At the HSE06 hybrid DFT level, tetragonal URuGa5 (P4/mmm, #123) (remark: not the ground state; doubtful: the run may have ended in a false, metastable or unconverged electronic or spin state) shows a magnetization M of 0.31 μB per atom.
According to HSEsol+SOC, MgZrCoRh (P-42m) (on the lattice of MgZrRuRh) has a calculated energy gap of 0.00 eV.
According to r2SCAN+rVV10, cubic Ti3GeO (Pm-3m, #221) (in the unit cell of Ti3PbO) has a magnetization M of 0.77 μB per atom.
According to BEEF-vdW, hexagonal Zr4GaSiC2 (P-6m2, #187) (remark: doubtful: it includes the strain energy of another functional's geometry) has an E_form of -0.78 eV per atom.
At the r2SCAN meta-GGA level, monoclinic Hf4TeSe3 (C2, #5) (ε_biax = -0.8% in the (010) plane) shows a cell length a of 5.062 Å, a b lattice parameter of 12.59 Å, a cell length c of 5.061 Å, a mass density of 11.10 g/cm³, an average nearest-neighbor distance of 2.715 Å and a shortest Se–X distance (X in the first shell) of 2.690 Å.
At the PET-OMAD-S (machine-learned potential) level, trigonal Ca2Zn4S5Te (P3, #143) shows a lowest zone-center optical phonon frequency (negative if imaginary) of 58.13 cm^-1.
At the r2SCAN meta-GGA level, scheelite-type CaMoO4 (I41/a, #88) (ε_biax = -0.8% in the (100) plane) (remark: doubtful) shows a reciprocal of the direction-averaged inverse hole effective mass of 2.127 mₑ.
At the GGA-PBEsol level, tetragonal Hf2CrNi (P4/mmm, #123) (in the unit cell of Hf2CrPt) (remark: doubtful) shows a magnetization M of 0.19 μB per atom.
At the WC level, tetragonal IrPd2 (I4/mmm, #139) (at p = 8 GPa) shows a density of electronic states g(E) within roughly 0.2 eV on either side of the Fermi level of 1.720 states/eV per atom and an avg. Fermi velocity vF of 3.309 10⁵ m/s.
At the DFT-LDA level, full-Heusler MnCo2Ge (ε_biax = +3% in the (001) plane) shows a magnetization M of 1.25 μB per atom. As measured, unstrained MnCo2Ge (Fm-3m) has a saturation moment per atom of 1.272 μB (polycrystal, saturation magnetisation from M-H loops at 5 K).
According to r2SCAN meta-GGA, monoclinic La6Bi3PS2 (C2/m, #12) has an average distance from the S site to its 6 nearest neighbors of 3.069 Å.
According to HSE06 hybrid DFT, trigonal MgCd2HgTe4 (P3m1, #156) (P3m1 ordering, 30% unlike pairs) has an E_form of -0.62 eV per atom.